Within GGA-PBEsol, tetragonal AgPtY₂ [P4/mmm] is found to have a volume of 21.7 Å³ per atom. Within GGA-PBEsol, orthorhombic BFe [Cmcm] is found to have a volume of 7.7 Å³ per atom. In the lab, BFe (Pnma) shows a volume of 8.23 Å³/atom (300 K, diffraction).